DFT results

Calculations on TaNbS8 (space group P422, No. 89) (applied [100]–[001] shear of +3.6%) with vdW-DF-cx yield a DOS near E_F (about ±0.2 eV) of 0.255 states/eV per atom.

In experiments on MgZnO2 (alloy, P63mc), the band gap is 4.5 eV (film). With PBE0@PBE, we obtain for MgZnO2 (space group P3m1, No. 156) (-2% (10-10) biaxial strain) a calculated smallest direct gap of 5.036 eV.

With GGA-PBEsol, we obtain for Ga3AlN2As2 (space group Cmm2, No. 35) (+2% biaxial (001) strain at constant perpendicular cell length) a DOS near E_F (about ±0.2 eV) of 0.120 states/eV per atom, an E_strained − E_unstrained of 8.944 meV per atom and a mean in-plane stress (negative in compression) of 4.351 GPa.

Calculations on Zn4Te3S (space group Cm, No. 8) (ordered, space group P1, 46% unlike pairs) with GGA-PBEsol yield a total energy with respect to the Cm-ordered phase of -9.157 meV per atom.